crystal	symmetry	system	lab value	theory	result
thallium niobium telluride (TlNb$_{6}$Te$_{8}$)	P-3, No. 147	-	-	r²SCAN	ΔH$_{f}$ -0.53 eV atom⁻¹
hcp Zr(10-10) surface	-	-	Zr (α (hcp), P63/mmc): mean surface energy 1.9 J/m²	r²SCAN	specific surface energy 1.82 J m⁻²
samarium nickel antimonide (SmNiSb$_{2}$)	P4/nmm, No. 129	-	-	r2SCAN+rVV10	elongation of the equilibrium morphology 1; flatness of the equilibrium crystal shape 1.09; Wulff area fraction of the main facet family 35 %; ⟨γ⟩_Wulff 1.06 J m⁻²; nanoparticle formation energy (size 5 nm) -0.630 eV atom⁻¹; sphericity of the equilibrium crystal shape 0.96
cesium actinium mercury telluride (CsAcHgTe$_{3}$)	Cmcm, No. 63	-	-	r2SCAN+rVV10	cell volume per atom 40.8 Å3/atom
Mg$_{4}$Cu$_{8}$Ge$_{4}$SbTe$_{15}$	Cm, No. 8	-	-	HSEsol	cell volume per atom 27.6 Å3/atom
polar orthorhombic ZrO$_{2}$	-	-	ZrO2 (monoclinic, P21/c): smallest direct gap 5.3 eV (electron energy loss spectroscopy)	HSE	theoretical minimum vertical gap between the valence and conduction bands 5.64 eV
D019 Ti3Ga	P63/mmc	(20-21) surface	-	r²SCAN	WF 4.11 eV
RuPt$_{3}$ intermetallic	P4/nmm, No. 129	-	-	r²SCAN	mass density 19.20 g/cm^3; energy relative to competing phases 2 meV/atom; crystal binding energy relative to isolated atoms 5.85 eV atom⁻¹; total DOS at the Fermi energy 1.33 per eV per atom